Within PBE, trigonal YScGaN₃ (P3m1) ((0001) biaxial strain, ε = +1.5%) is found to have a calculated minimum direct band gap of 1.888 eV.
wurtzite AlN (P6₃mc) ((0001) biaxial strain, ε = +0.5%) was studied in MEAM (force field), where its volume per atom equals 10.5 Å³ per atom. As measured, unstrained AlN (P63mc) has a volume of 10.43 Å³/atom (diffraction).
SnSeS (P1) (+0.5% biaxial strain in the (001) plane) was studied in PET-OMat-S+D3(BJ) (machine-learned potential), where its volume per atom equals 24.3 Å³ per atom.
Sc4YN5 (I4/mmm) (+1% uniaxial strain along [001]) was studied in PET-OMat-S (machine-learned potential), where its volume per atom equals 12.3 Å³ per atom.
Within PBEsol, face-centered cubic La is found to have a N(E) within ~0.2 eV of E_F of 1.805 states/eV per atom, a ⟨v_F⟩ of 4.607 10⁵ m/s, a Voigt–Reuss–Hill shear modulus of 18.60 GPa, a polycrystalline Young's modulus (Hill) of 45.59 GPa, an elastic stiffness coefficient c11 of 44.35 GPa and an elastic stiffness coefficient c12 of 19.34 GPa. As measured, La (Fm-3m) has a C11 of 34.5 GPa (fcc, single crystal, 298 K, metastable fcc phase) and a C12 of 20.4 GPa (fcc, single crystal, 298 K, metastable fcc phase). As measured, La (dhcp, P63/mmc) has a shear modulus of 14.9 GPa. As measured, La (hcp, P63/mmc) has a Young's modulus of 38.4 GPa.
tetragonal Li₂ClF (P4/mmm) was studied in PET-OMAD-S (machine-learned potential), where its lowest q = 0 optical phonon frequency ν_opt (minus sign if imaginary) equals -261.4 cm^-1.
A 2D sheet of PtZrTiS₆ (+0.75% equibiaxial in-plane strain) was studied in r²SCAN, where its electron affinity χ equals 5.29 eV.
Within HSE06, wurtzite GaP (P6₃mc) is found to have a calculated E_g of 2.10 eV. In the lab, GaP (P63mc) shows a band gap of 2.19 eV (nanostructure, film, 10 K, photoluminescence excitation).